Simulation summary

At the PET-MAD-S 1.6 (machine-learned potential) level, MgCu7S5Se3 (space group P3m1) (+0.5% biaxial strain in the (0001) plane) shows a volume of 19.0 A^3/atom.
At the PET-OMAD-S (machine-learned potential) level, CS2Sc4Se (space group Cccm) shows a bulk modulus of 105 GPa.
According to DFT (PBEsol), cubic BaNbO3 has an enthalpy of formation of -2.96 eV atom⁻¹.
At the PET-OMat-S (machine-learned potential) level, lanthanum antimonide (LaSb) (space group F-43m) shows an enthalpy of formation of -0.73 eV atom⁻¹. In the lab, LaSb (Fm-3m) shows a formation enthalpy of -261.1 kJ/mol (300 K, direct-reaction isoperibol calorimetry).
At the MS-PBEl level, Cu2HgPbSe2Te2 (space group C2) shows a computed VBM–CBM gap of 0.00 eV.
According to HSE06 hybrid DFT, B3C5U4 (space group Pmm2) (+3.6% strain applied along the [100] axis) has a computed VBM–CBM gap of 0.00 eV.
At the PET-OMat-S (machine-learned potential) level, MnNa2O4Rb (space group I-4) shows an elastic stiffness constant C44 of 9.53 GPa, a νH of 0.377, a polycrystalline longitudinal elastic wave velocity vl of 4.255 km/s, a polycrystalline transverse sound velocity of 1.891 km/s and a Debye temperature derived from elastic moduli of 244.4 K.
According to r2SCAN meta-GGA, BaLaNiO6Sb (space group Cm) (pressure: 2 GPa) has a largest on-site spin moment of 1.681 Bohr magnetons.
At the SevenNet-l3i5 (machine-learned potential) level, K2NbO4Tl (space group I-42m) shows a volume of 21.1 A^3/atom.
At the DFT (PBEsol) level, Co4Mo3Ni5 (space group P4/mmm) shows an electronic density of states near the Fermi level (within about 0.4 eV) of 1.285 states/eV per atom.
According to AM05, O6Sr2TaZr (space group Fm-3m) has a volume of 13.6 A^3/atom.
According to SevenNet-0 (machine-learned potential), In2AlF6 (space group C2/m) has an enthalpy of formation of -2.69 eV atom⁻¹.
According to HSEsol, MgSc2O4 (space group Cmce) has a computed VBM–CBM gap of 5.11 eV.
According to WC, As4Ni4Y3 (space group Immm) has a computed VBM–CBM gap of 0.00 eV.
According to r²SCAN+D3(BJ), C6H9N3S2 (space group P21) (biaxially strained by -1.2% in the (001) plane) has a unit cell dimension a of 6.031 angstrom, a cell length b of 7.366 angstrom, a c of 10.20 angstrom, a crystal density of 1.373 g/cm3, an avg. NN distance rNN of 1.177 angstrom and a shortest S nearest-neighbour distance of 1.672 angstrom.
According to r2SCAN meta-GGA, a 2D sheet of NbTe4W (in-plane uniaxial ε = +0.5%, ⊥ shortest lattice translation) has an in-plane strain perpendicular to the loading direction of -0.058 %.
At the HSE06 hybrid DFT level, CuGeP3Si (space group Cm) (-2.25% biaxial strain in (100), no Poisson relaxation) shows an electronic density of states near the Fermi level (within about 0.4 eV) of 0.068 states/eV per atom.
According to HSEsol, AgTi4 (space group R-3m) has a computed VBM–CBM gap of 0.00 eV.
According to vdW-DF-C09, Fe3Ge4RuY2 (space group C222) has a computed VBM–CBM gap of 0.00 eV.
According to TPSS, TiGe2O6 (space group P-31m) (on the lattice of ZrGe2O6) has a CBM effective mass of 1.42 m_0.
At the r2SCAN meta-GGA level, CaS3Sn2 (space group P-3m1) shows an elastic stiffness constant C13 of 44.37 GPa, an elastic stiffness constant C33 of 94.02 GPa, an elastic stiffness constant C44 of 47.17 GPa, a νH of 0.261, a polycrystalline longitudinal elastic wave velocity vl of 4.980 km/s and a polycrystalline transverse sound velocity of 2.833 km/s.
At the PET-MAD-S 1.6 (machine-learned potential) level, iodine trifluoride (IF3) (space group P-1) (remark: doubtful: it includes the strain energy of another functional's geometry) shows an enthalpy of formation of -1.44 eV atom⁻¹.
According to DFT-LDA, HfSe4Sn (space group P-3m1) (biaxially strained by +1% in the (0001) plane) has a total energy per atom referenced to zero strain of 1.996 meV per atom and an average of the two in-plane principal stresses (tension taken as positive) of 1.382 GPa.
At the r2SCAN meta-GGA level, Ba2IrO6Sr (space group Fm-3m) shows an enthalpy of formation of -2.31 eV atom⁻¹.
At the HSE06 hybrid DFT level, Mn2Ni4PdPt (space group Pmmm) (biaxially strained by +0.75% in the (001) plane) shows a volume of 13.3 A^3/atom.
At the r²SCAN-L level, Pd2AuTe6 (space group P-31m) shows an electronic density of states near the Fermi level (within about 0.2 eV) of 0.534 states/eV per atom.
According to OFR2, Ir3Ru (space group Pm-3m) (using the ZrIr3 cell parameters) has an electronic density of states near the Fermi level (within about 0.2 eV) of 1.104 states/eV per atom and a ⟨vF⟩ of 5.828 10⁵ m/s.
According to OFR2, calcium disulfide (CaS2) (space group Pna21) (remark: doubtful) has a hole effective mass mh* harmonically averaged over directions of 0.745 m_0.
At the MS1 level, C4H20B4I2N2O6 (space group P-1) (pressure: 3 GPa) (remark: doubtful) shows a CBM effective mass of 8.20 m_0.
According to PET-OMAD-S+D3(BJ) (machine-learned potential), Br2GeLa2 (space group P-3m1) (remark: doubtful: it relaxed to a cell whose proportions differ from the given one's by over 8%) has a volume of 30.0 A^3/atom.
At the vdW-DF2 level, fluorine (F) (space group R-3m) (pressure: 2 GPa) shows a CBM effective mass of 1.25 m_0.
At the PET-OMat-S (machine-learned potential) level, Ta5Fe4Cu (space group P4/mmm) shows a G_VRH of 53.22 GPa, a Young's modulus E in the Hill approximation of 146.3 GPa, an elastic stiffness constant C11 of 252.1 GPa, an elastic stiffness constant C12 of 165.6 GPa, an elastic stiffness constant C13 of 166.8 GPa and an elastic stiffness constant C33 of 247.8 GPa.